InBr$_{2}$I (#12) / rVV10 / atomic volume 35.9 Å³ per atom
Zr$_{4}$SiC$_{2}$P (#187) / PET-OMAD-S (machine-learned potential) / atomic volume 15.6 Å³ per atom
SrAuCuSi$_{2}$ (#119), [001] axis strained uniaxially by +0.8% / MS0 / atomic volume 18.4 Å³ per atom
Rb$_{2}$KI$_{3}$ (#164) / WC / atomic volume 47.1 Å³ per atom
PbMg$_{3}$Se$_{2}$Te$_{2}$ (#38) / PET-MAD-S 1.6 (machine-learned potential) / atomic volume 31.4 Å³ per atom
ordered CsPbI$_{2}$Cl$_{0.5}$Br$_{0.5}$ (#38) / BEEF-vdW / atomic volume 48.0 Å³ per atom
Cd3Hg2SSe4 (R3m) / GGA-PBEsol / atomic volume 27.7 Å³ per atom
cubic ZnSe, biaxial ε$_{∥}$ = +2%, (110) plane / LDA / atomic volume 22.0 Å³ per atom [expt.: unstrained ZnSe (F-43m): volume = 22.76 Å³/atom (diffraction)]
rock-salt TiN (#225), biaxial ε$_{∥}$ = -1.2%, (111) plane / LDA / atomic volume 9.0 Å³ per atom [expt.: unstrained TiN (Fm-3m): volume = 9.51 Å³/atom (diffraction)]
HfNiCuAl (#44) / N12 / atomic volume 13.9 Å³ per atom
SrCdWMoO$_{8}$ (#82) / HSE06 / atomic volume 13.7 Å³ per atom
ordered Ta$_{2}$Al$_{0.5}$Ga$_{0.5}$ (#97) / r²SCAN / atomic volume 16.9 Å³ per atom
Pb$_{2}$SnSSe$_{2}$ (#164), biaxial ε$_{∥}$ = +1%, (10$\bar{1}$0) plane / PET-MAD-S 1.6 (machine-learned potential) / atomic volume 28.2 Å³ per atom
MgTiRhTl (#216) / PET-OMAD-S+D3(BJ) (machine-learned potential) / atomic volume 16.1 Å³ per atom
Au$_{6}$AgPd (#65) / PET-MAD-S 1.6 (machine-learned potential) / atomic volume 17.4 Å³ per atom
In3Al2P3As2 (Imm2) / WC / atomic volume 24.8 Å³ per atom
ordered Zr$_{0.5}$Ti$_{0.5}$Zn$_{2}$ (#216), biaxial ε$_{∥}$ = +1.5%, (001) plane / r²SCAN / atomic volume 16.0 Å³ per atom
Cd$_{2}$ZnSeTe$_{2}$ (#44) / r2SCAN+D4+SOC / atomic volume 30.4 Å³ per atom
BaCd$_{3}$Te$_{4}$ (#123) / MACE-MPA-0 (machine-learned potential) / atomic volume 33.5 Å³ per atom
BiSO3F (P21/m) / WC / atomic volume 17.5 Å³ per atom
BiSbTe$_{5}$ (#8) / r2SCAN+D3(BJ) / atomic volume 37.7 Å³ per atom
ordered Mg$_{0.4}$Zn$_{0.6}$Te (#119) / PET-OMAD-S (machine-learned potential) / atomic volume 30.1 Å³ per atom
NiTi (P21/m), +2% uniaxial strain along [100] / r²SCAN / atomic volume 13.6 Å³ per atom [expt.: unstrained NiTi (P21/m): volume = 13.73 Å³/atom (diffraction)]
Ba2CuS3 (Immm) / HSE06 / atomic volume 26.9 Å³ per atom